Simulation summary

The (100) surface of TiW2 (space group Fmmm, orthorhombic) (4.8 Å thin film) was studied in DFT (PBEsol), where its workfunction equals 3.71 eV.

Within HSE06 hybrid DFT, an O_i^0 center in CdCl2-type CdBr2 (36-atom supercell) is found to have a calculated widest gap in the density of states around EF of 3.755 eV and a calculated HOMO-LUMO energy gap ΔEHL of 3.755 eV. In experiments on undoped CdBr2 (R-3m), the optical gap is 4.96 eV (lowest exciton absorption band).

The (100) surface of NiCu6 (space group C2/m, monoclinic) (8.3 Å thin film) was studied in EAM (force field), where its E_surf equals 2.22 J/m².

The (110) surface of Ti2ZnSn (space group Pmmm, orthorhombic) (11.8 Å thin film) was studied in PET-OMAD-S (machine-learned potential), where its E_surf equals 1.33 J/m².